TiNbAl [I4mm], (1 1 0)-oriented surface / PBEsol / E_surf: 2.03 J/m2
HgCdGeS4 [Pc], (010) surface / HSE06, as a correction to r2SCAN+rVV10 / HSE06 ionisation potential (IP) for the lowest-energy facet: 6.69 eV / HSE06 electron affinity: 4.25 eV
MoB [Pnma] / r2SCAN / enthalpy of formation: -0.50 eV atom⁻¹ [measured: MoB (I41/amd): formation enthalpy -104 kJ/mol (at 298 K)]
ramsdellite TiO2 [Pnma], (001) surface / r2SCAN / E_surf: 0.59 J/m2 [measured: TiO2 (rutile, P42/mnm): mean surface energy 2.2 J/m² (calorimetry)]
Li2AcPt3 [P6/mmm] / r2SCAN / volume per atom: 17.5 A^3/atom
Ca4MgTe3Se2 [Immm] / r2SCAN / enthalpy of formation: -1.87 eV atom⁻¹
CsNaSi2 [I41/acd] / r2SCAN+rVV10 / net spin moment: 0.00 Bohr magnetons per atom
La8FeGa3V4O24 [P-1] / HSE06 / maximum local moment m_max: 4.01 Bohr magnetons / saturation magnetic polarisation Js: 0.07 T / energy change from FM to the most stable non-FM ordering: -16 meV per magnetic atom
Ag8HfNb7O24 [R3] / r2SCAN / volume per atom: 12.3 A^3/atom
CrTaMo2O10 [P2_1/m] / r2SCAN+U / elastic shear modulus: 56 GPa / E: 145 GPa
Y2AlN [Cmcm] / r2SCAN / maximum local moment m_max: 0.08 Bohr magnetons / saturation magnetic polarisation Js: 0.09 T / magnitude of the spin polarization at the Fermi level: 10 %
Y2Co3Ru3B4 [P6/mmm] / r2SCAN / ρ_calc: 8.13 g/cm^3 / decomposition energy (negative if stable): 86 meV per atom / crystal binding energy relative to isolated atoms: 5.92 eV atom⁻¹ / N(EF): 0.37 per eV per atom